DFT results

1. In2Al3Sb5 [Cm]: r2SCANh calculated largest spacing between adjacent energy levels near the Fermi level 1.442 eV, calculated electronic gap between occupied and empty levels 1.442 eV
2. K4Ta3BiO12 [Im-3m], Nb substituting for Ta, 1 in 6: evGW@r2SCAN calculated largest spacing between adjacent energy levels near the Fermi level 2.661 eV, calculated electronic gap between occupied and empty levels 2.661 eV
3. MgCd$_{4}$ZnTe$_{6}$ [P3m1, trigonal], point defect Sb$_{Te}$ (site 5 of 6), doped with 16.7% antimony: HSE calculated largest spacing between adjacent energy levels near the Fermi level 0.502 eV, calculated electronic gap between occupied and empty levels 0.000 eV
4. Rb2LiAlH6 [P-3m1], neutral Al-on-Li antisite, 60-atom cell: HSE calculated largest spacing between adjacent energy levels near the Fermi level 2.321 eV, calculated electronic gap between occupied and empty levels 0.750 eV
5. K$_{3}$AuSe$_{2}$ [R$\bar{3}$c, rhombohedral], neutral point defect Se$_{Au}$, supercell size: 24 atoms: r2SCAN+D3(BJ) calculated largest spacing between adjacent energy levels near the Fermi level 2.466 eV, calculated electronic gap between occupied and empty levels 0.000 eV
6. Ba$_{3}$SrNb$_{2}$O$_{9}$ [P$\bar{3}$m1, trigonal], point defect Sn$_{Nb}$, substituted fraction x = 1/4: SCAN0 calculated largest spacing between adjacent energy levels near the Fermi level 3.406 eV, calculated electronic gap between occupied and empty levels 0.000 eV, total spin magnetic moment of the cell 1 μ_B, largest single-site spin moment (m$_{max}$) 0.326 μ_B
7. delafossite LaCuO2 [R-3m], Eu substituting for La, 12.5% Eu: HSE (remark: doubtful) calculated largest spacing between adjacent energy levels near the Fermi level 2.375 eV
8. BeCu$_{2}$SnSe$_{4}$ [I$\bar{4}$, tetragonal]: revPBE0 calculated largest spacing between adjacent energy levels near the Fermi level 1.862 eV, calculated electronic gap between occupied and empty levels 1.862 eV
9. Bi$_{5}$SbSe$_{3}$Te$_{6}$, freestanding sheet: HISS+SOC calculated largest spacing between adjacent energy levels near the Fermi level 0.551 eV, calculated electronic gap between occupied and empty levels 0.551 eV
10. K$_{2}$TlCl$_{3}$ [Immm, orthorhombic], neutral point defect K$_{Tl}$, supercell size: 30 atoms: GGA-PBEsol calculated largest spacing between adjacent energy levels near the Fermi level 4.068 eV, calculated electronic gap between occupied and empty levels 4.068 eV
11. delafossite ScCuO$_{2}$ [R$\bar{3}$m, rhombohedral], point defect Te$_{Sc}$, substituted fraction x = 1/7: HSE (remark: doubtful) calculated largest spacing between adjacent energy levels near the Fermi level 1.468 eV; vs measured: undoped ScCuO2 (3-layer polytype, R-3m): optical gap = 3.88 eV (powder, UV-vis absorption spectra)
12. BeCd$_{2}$HgTe$_{4}$ [Pmm2, orthorhombic]: HSE calculated largest spacing between adjacent energy levels near the Fermi level 1.334 eV, calculated electronic gap between occupied and empty levels 1.334 eV